Simulation summary

Calculations on YC2 (space group P6/mmm) with GGA-PBEsol yield a density of states N(E) averaged over approximately EF ± 0.2 eV of 0.410 states/eV per atom, a ⟨vF⟩ of 6.331 10⁵ m/s, a Hill-averaged shear modulus GH of 113.7 GPa, a Hill-averaged Young's modulus of 289.4 GPa, a c11 of 294.5 GPa and a c12 of 145.7 GPa. Calculations on rutile germanium(IV) oxide (space group P4_2/mnm) (pressure: 8 GPa) with GGA-PBEsol yield a volume of 9 Å^3/atom. In the lab, GeO2 (P42/mnm) at ambient pressure shows a volume of 9.23 Å³/atom (diffraction).